r2SCAN+rVV10 gives a C atom occupying a N lattice site in α-Zr2N2S (1/12 substitution) a theoretical largest spacing between adjacent energy levels near the Fermi level of 0.677 eV and a theoretical E_LUMO − E_HOMO of 0.000 eV. When Zr2N2S (P63/mmc) is measured, the optical gap is 2.9 eV (film, nanostructure, 99 nm, ellipsometry).